First-principles data

Crystal  Symmetry  System  experiment  Method  Remark  Result
Cu₅Ge  Cmmm, No. 65  -  -  HSE  -  lowest zone-center optical phonon frequency (negative if imaginary) 125.1 cm-1
YLuAl2O6  R-3  on the lattice of YScAl2O6  -  r²SCAN  -  calculated band-gap energy 5.27 eV
rock-salt PSc  -  -  volume 18.74 Å³/atom (diffraction)  HSE  -  atomic volume 18.7 A^3/atom
Ca₂MnO₆Te  Fm-3m, No. 225  -  -  PBEsol+DMFT  not the ground state  highest long-lived on-site d-electron moment in the paramagnetic (PM) phase 4.738 μ_B; maximum instantaneous local moment of a d shell 4.766 μ_B
full-Heusler Co₂MnSn  -  +3.38% shear strain between [110] and [001]  -  PET-OMat-S (machine-learned potential)  without LO-TO splitting  highest phonon wavenumber at q = 0 (without LO–TO splitting) 257 cm-1
AuHf₃Ru₂  P4/mmm, No. 123  -  -  MACE-MPA-0 (machine-learned potential)  -  atomic volume 18.0 A^3/atom
K2NiF4-type F₄Rb₂Zn  -  -  -  GGA-PBEsol  without LO-TO splitting  highest phonon wavenumber at q = 0 (without LO–TO splitting) 360 cm-1
TbSH  P4/nmm  -  -  GGA-PBEsol  -  near-Fermi-level density of states (DOS, window half-width ≈ 0.2 eV) 2.418 states/eV per atom; degree of spin polarisation around E_F -98.78 %; maximum local spin moment 5.794 μ_B
CaLuZn₄  F-43m, No. 216  -  -  LDA  -  ΔH_f -0.29 eV/atom
Al₂B₂GaP₅  Cm, No. 8  -  -  HISS  -  effective mass of electrons 0.32 mₑ
AuPSe4  P-1  -  -  r2SCAN+D3(BJ)  -  a 6.010 Å; b-axis lattice constant 7.309 Å; c lattice constant 8.074 Å; density ρ 5.255 g/cm³; ⟨d_NN⟩ 2.255 Å; mean separation ⟨d⟩ between phosphorus and its 4 closest neighbors 2.211 Å
BaZnO2  R-3m  -  -  HSE  -  ΔH_f -2.01 eV/atom
BrCl₅Rb₂V₂  Amm2, No. 38  -  -  WC  not the ground state; doubtful: it includes the strain energy of another functional's geometry  ΔH_mix relative to RbVBr₃ (P63/mmc) and RbVCl₃ (P63/mmc) 2.760 meV per atom
Al₅As₂InP₄  P3m1, No. 156  on the lattice of InAl5P4Sb2  -  PET-MAD-S 1.6 (machine-learned potential)  without LO-TO splitting  highest phonon wavenumber at q = 0 (without LO–TO splitting) 426 cm-1
Ag₂O₆SnTe  R3, No. 146  -  -  r2SCAN+D3(BJ)-ATM  -  atomic volume 13.7 A^3/atom
Gd2La2O3N  Pm  -  -  GGA-PBEsol  -  VRH Poisson's ratio 0.255; polycrystalline longitudinal elastic wave velocity v_l 5.441 km s⁻¹; polycrystalline shear wave velocity 3.120 km s⁻¹; Debye temperature from elastic constants 413.6 K
Cu₄PdSn  F-43m, No. 216  -  -  r²SCAN  without LO-TO splitting  highest phonon wavenumber at q = 0 (without LO–TO splitting) 333 cm-1
AlGa₃P₂Sb₂  C2, No. 5  -  -  GGA-PBEsol  -  hole effective mass (harmonic mean over directions) 0.167 mₑ; isotropic shear modulus μ (Hill approximation) 39.46 GPa; VRH Young's modulus 98.88 GPa; maximum zone-centre vibrational frequency of the computational cell 419.8 cm-1; ΔH_mix relative to Al₂PSb (I-42d) and Ga₂PSb (I-42d) 2.695 meV per atom; VRH Poisson's ratio 0.253
β-HgS  F-43m  +3% biaxial strain in the (001) plane  HgS (F-43m): highest zone-centre phonon 177 cm⁻¹ (film, optical spectra)  optPBE-vdW  without LO-TO splitting  highest phonon wavenumber at q = 0 (without LO–TO splitting) 152 cm-1
TaRh  P4/nmm  -  -  GGA-PBEsol  without LO-TO splitting  highest phonon wavenumber at q = 0 (without LO–TO splitting) 198 cm-1
Au₅Mn  P-62m, No. 189  at 9 GPa  -  TM  -  near-Fermi-level density of states (DOS, window half-width ≈ 0.2 eV) 0.415 states/eV per atom; degree of spin polarisation around E_F -30.28 %; maximum local spin moment 3.965 μ_B
CuHfSc₂  P4/mmm, No. 123  +1% uniaxial strain along [001], other dimensions held  -  MACE-MPA-0 (machine-learned potential)  -  lowest zone-center optical phonon frequency (negative if imaginary) 94.65 cm-1
Au₄Nb  I4/m, No. 87  -2.4% uniaxial strain along [001]  -  r²SCAN  -  atomic volume 17.4 A^3/atom
BaO₃P  Fm-3m, No. 225  -  -  SCAN  -  effective mass of electrons 0.32 mₑ